DFT results

formula & symmetry & theory & energy of formation [eV/atom] & expt. \\
\hline
EuPtSn & Pnma, orthorhombic & r2SCAN & -1.02 & - \\
KV$_3$O$_6$ & P1, triclinic & r2SCAN+U & -2.42 & - \\
IrGe & P6$_3$/mmc, hexagonal & r2SCAN & -0.28 & IrGe (Pnma): formation enthalpy -66.2 kJ/mol, or -0.343 eV per atom (by direct synthesis calorimetry) \\
B19 TiPd & - & PBE & -0.54 & - \\
Cu5Ni3O8 & R-3m & r2SCAN & -0.86 & - \\
vacancy-ordered double perovskite Cs$_2$HfBr$_6$ & - & r2SCAN+rVV10 & -1.93 & formation enthalpy -1793 kJ/mol (298 K) \\
stannite Cu$_2$MnSnSe$_4$ & - & r2SCAN & -0.49 & - \\
HfMnFe & Imma, orthorhombic & r2SCAN & -0.16 & - \\
Li$_2$PdTe & Fm$\bar{3}$m, cubic & r2SCAN+rVV10 & -0.64 & - \\
Y$_2$AgF$_7$ & R$\bar{3}$m, rhombohedral & r2SCAN & -3.76 & - \\
OH$_2$BrCl$_3$ & Cm, monoclinic & r2SCAN & -0.45 & - \\
CaBiO$_2$Br & Cmcm, orthorhombic & optB86b-vdW & -2.07 & - \\
Cd$_2$VTcO$_6$ & P2$_1$/c, monoclinic & r2SCAN+U & -1.80 & - \\
Ni$_3$Ge$_2$Si & P6$_3$/mmc, hexagonal & r2SCAN & -0.27 & - \\
Na$_2$Pd$_2$In & C2/c, monoclinic & r2SCAN & -0.27 & - \\
Ta$_3$Co & Pm$\bar{3}$n, cubic & PBE & -0.10 & - \\
LaBi2Te2F2 & R-3m & r2SCAN+rVV10 & -2.04 & - \\
TiBeB & Cmcm & PBE & -0.41 & - \\
MgWN$_2$ & P6$_3$/mmc, hexagonal & PBE & -0.89 & - \\
Cs$_3$Sb & P6$_3$/m, hexagonal & PBE & -0.37 & - \\
LiCa2Al & Fm-3m & r2SCAN & -0.17 & - \\
Mg2ZnP2 & P-3m1 & r2SCAN & -0.64 & - \\
KPF6 & R-3 & r2SCAN & -3.02 & KPF6 (phase not stated): formation enthalpy -2350.6 kJ/mol \\
Na$_3$Ba$_2$Os$_2$O$_{12}$ & Pmm2, orthorhombic & r2SCAN & -1.68 & - \\